Calculated properties

Within DFT (r2SCAN), LiNbO3 (lithium niobate) [C2/c, No. 15] is found to have an average volume per atom of 12.0 Å³ per atom. In the lab, LiNbO3 (R3c) shows a volume of 10.62 Å³/atom (diffraction).

GeSi2O6 [C222, No. 21] (+2.25% biaxial strain in the (001) plane) was studied in MACE-MPA-0+D3(BJ) (machine-learned potential), where its average volume per atom equals 14.9 Å³ per atom.

Hg4S2SeTe [P1, No. 1] (Cm order with 54% unlike pairs) was studied in DFT-PBE, where its average volume per atom equals 30.8 Å³ per atom.

Within DFT-PBE, Zn2SeTe [P3m1, No. 156] (+1.5% biaxial strain in the (11-20) plane) is found to have an average volume per atom of 27.1 Å³ per atom.

WMo2S6 [Cm, No. 8] (+3% biaxial strain in the (001) plane) was studied in PET-MAD-S 1.6+D3(BJ) (machine-learned potential), where its average volume per atom equals 18.7 Å³ per atom.

NaCrO2 (sodium chromite) [C2/m, No. 12] was studied in revTPSS, where its average volume per atom equals 10.2 Å³ per atom.

Within DFT-PBEsol, NaLaZr2O6 [P4/mmm, No. 123] is found to have an average volume per atom of 13.7 Å³ per atom.

Nb2S3Se [P-6m2, No. 187] (P3m1 order with 15% unlike pairs) was studied in GFN1-xTB (tight binding), where its average volume per atom equals 16.4 Å³ per atom.

Within PET-OMat-S (machine-learned potential), Al3InN4 [Pm-3m, No. 221] (-3% uniaxial strain along [110]) is found to have an average volume per atom of 9.6 Å³ per atom.

ZrTiO4 (zirconium titanate) [C2/m, No. 12] (-1.5% biaxial strain in the (001) plane) was studied in rigid-ion Morse (force field), where its average volume per atom equals 12.6 Å³ per atom.

Within GFN1-xTB (tight binding), TiW2MoS8 [Pmm2] is found to have an average volume per atom of 17.1 Å³ per atom.

Within DFT-PBE, Pb2SbBr [P3m1, No. 156] is found to have an average volume per atom of 39.4 Å³ per atom.

Within DFT-PBEsol, 4H-silicon carbide (started as P63mc (form 1)) is found to have an average volume per atom of 10.5 Å³ per atom. Experiment gives SiC (R3m) a volume of 10.33 Å³/atom (diffraction).

Ba2InNbO6 (barium indium niobate) [P4/mmm, No. 123] was studied in DFT-PBE, where its average volume per atom equals 14.8 Å³ per atom.

Within DFT-PBEsol, LiPSe2 [Cc] is found to have an average volume per atom of 20.3 Å³ per atom.

Within MACE-MPA-0 (machine-learned potential), MgHgSe2 [R3m, No. 160] (+0.8% biaxial strain in the (0001) plane) is found to have an average volume per atom of 29.3 Å³ per atom.

Within DFT-PBEsol, Zr3C2 [P63/mmc, No. 194] (at 8 GPa) is found to have an average volume per atom of 14.6 Å³ per atom.

CsPt2Se3 [R-3m] was studied in DFT (r2SCAN), where its average volume per atom equals 28.9 Å³ per atom.

PbSnTe2 [R-3m] was studied in DFT-PBEsol, where its average volume per atom equals 33.6 Å³ per atom.

Within Tersoff (force field), GeSi7 [I-42m, No. 121] (-1.5% biaxial strain in the (001) plane) is found to have an average volume per atom of 20.0 Å³ per atom.

Within PET-MAD-S 1.6 (machine-learned potential), Ta3Nb3C2N4 [Cm] (at 5 GPa) is found to have an average volume per atom of 10.6 Å³ per atom.

Hf3TiO8 [Immm, No. 71] was studied in DFT-PBEsol, where its average volume per atom equals 11.8 Å³ per atom.

Within DFT-PBEsol, LiPd2Cd [Fm-3m, No. 225] is found to have an average volume per atom of 15.1 Å³ per atom.

HfZrGe2O8 [I-4m2, No. 119] (-1.5% biaxial strain in the (001) plane) was studied in DFT-PBEsol, where its average volume per atom equals 11.4 Å³ per atom.

Within WC, NaLiCu2Se2 [P4mm, No. 99] is found to have an average volume per atom of 17.6 Å³ per atom.

BaSrZr2O6 [P4/mmm, No. 123] was studied in DFT-PBEsol, where its average volume per atom equals 14.4 Å³ per atom.

Within DFT (r2SCAN), Ni3C [Pnma] (+3.6% uniaxial strain along [001]) is found to have an average volume per atom of 9.2 Å³ per atom.

Within RPBE, SiGe [P-3m1, No. 164] is found to have an average volume per atom of 22.6 Å³ per atom.

HfPtS2Te2 [Pm] was studied in rev-vdW-DF2, where its average volume per atom equals 24.0 Å³ per atom.

B2 nickel monoaluminide was studied in RPBE, where its average volume per atom equals 12.4 Å³ per atom. Experimentally, it has a volume of 11.96 Å³/atom (diffraction).

NaLaGe2O6 [I-42m, No. 121] was studied in DFT (r2SCAN), where its average volume per atom equals 10.7 Å³ per atom.

AuGaI4 [C2/m] (at 3 GPa) was studied in PBE+D3, where its average volume per atom equals 31.5 Å³ per atom.